Computed values

crystal; space group; case; theory; remark; highest zone-center phonon [cm-1]; measured
CuSnO3 (copper stannate); R32; -; MACE-MPA-0 (machine-learned potential); without LO-TO splitting; 582; -
LuAlZr2O7; Imma; -; MACE-MPA-0 (machine-learned potential); without LO-TO splitting; 858; -
LiAg2; P-3m1; -; DFT-PBE; without LO-TO splitting; 349; -
ZnTiCSe; R3m; -; SevenNet-l3i5 (machine-learned potential); without LO-TO splitting; 775; -
rhombohedral molybdenum disulfide; -; -; DFT (LDA); without LO-TO splitting; 469; MoS2 (P63/mmc): highest zone-centre phonon = 470 cm⁻¹ (300 K, infrared reflectivity)
SrPbSc4O8; Amm2; -; MACE-MPA-0 (machine-learned potential); without LO-TO splitting; 600; -
ordered AlP0.5As0.25Sb0.25; P-42m; -; MACE-MPA-0+D3(BJ) (machine-learned potential); without LO-TO splitting; 391; -
Au5Cu3Sn8; C2/m; -; MACE-MPA-0 (machine-learned potential); without LO-TO splitting; 178; -
Na3CuCl4; P-43m; -; MACE-MPA-0 (machine-learned potential); without LO-TO splitting; 194; -
HgMg2SeTe2; P3m1; -; PET-OMAD-S+D3(BJ) (machine-learned potential); without LO-TO splitting; 297; -
Hg2ZnS3; P3m1; -; MACE-MPA-0 (machine-learned potential); without LO-TO splitting; 293; -
Sb2Te3; -; sheet, -3% biaxial strain in its plane; DFT-PBEsol; without LO-TO splitting; 190; -
ordered Sn0.625Si0.375; P-43m; -; DFT-PBE; without LO-TO splitting; 314; -
NiAs-type PtSn; P63/mmc; -3% uniaxial strain along [11-20]; DFT (r2SCAN); without LO-TO splitting; 186; -
ordered Hf0.4Zr0.6S2; -; 2D form; PET-MAD-S 1.6 (machine-learned potential); without LO-TO splitting; 343; -
Ru (ruthenium); -; -2.4% equibiaxial strain in (11-20); DFT (r2SCAN); without LO-TO splitting; 303; -